Simulation summary

DFT-r2SCAN predicts that Au1 Cr1 S2 [R-3m, rhombohedral] has a bulk modulus of 87 GPa. DFT-r2SCAN predicts that Cu3 O4 Y1 [Pm-3n, cubic] has a bulk modulus of 178 GPa. DFT-r2SCAN predicts that Ge4 Lu1 Zr1 [Amm2, orthorhombic] has a bulk modulus of 97 GPa. r2SCAN+rVV10 gives S6 Si1 Sn2 [C2/c, monoclinic] a bulk modulus of 17 GPa. r2SCAN+rVV10 predicts that Ba1 O2 Y2 [I4/mmm, tetragonal] has a bulk modulus of 36 GPa. When Cu1 Mn2 O4 (Fd-3m) is measured, the bulk modulus is 198 GPa. r2SCAN+U gives Cu1 Mn2 O4 [P4$_3$32, cubic] a bulk modulus of 160 GPa. r2SCAN+rVV10 gives Rh2Si [Pnma] a bulk modulus of 251 GPa. DFT-r2SCAN predicts that C1 Ga1 Nb3 [Cmcm, orthorhombic] has a bulk modulus of 209 GPa. DFT-r2SCAN predicts that Hf5Rh2In4 [Pbam] has a bulk modulus of 125 GPa. Experiment gives Cr3C2 (Pnma) a bulk modulus of 319 GPa (polycrystal, ultrasonic interferometry). DFT-r2SCAN gives Cr3C2 [Pnma] a bulk modulus of 233 GPa. r2SCAN+rVV10 gives Ag1 Cl2 [C2/m, monoclinic] a bulk modulus of 21 GPa. DFT-r2SCAN predicts that Cu3 Pt2 Tb1 [P6/mmm, hexagonal] has a bulk modulus of 157 GPa.